Compound & Symmetry & Case & Functional & Remark & Highest Γ-point phonon frequency [cm-1] & measured \\
\hline
tetragonal zircon bismuth vanadate & - & - & MACE-MPA-0 (machine-learned potential) & without LO-TO splitting & 866 & highest zone-centre phonon = 858 cm⁻¹ (Raman) \\
PdAgH3 & P63/mmc, #194 & same cell size and shape as KPdH3 & MACE-MPA-0 (machine-learned potential) & without LO-TO splitting & 1430 & - \\
SnCu3 & P63/mmc, #194 & biaxial ε_∥ = +2%, (0001) plane & DFT (PBEsol) & without LO-TO splitting & 232 & - \\
lithium tetraiodoaluminate & I-4, #82 & - & DFT (PBEsol) & without LO-TO splitting & 334 & - \\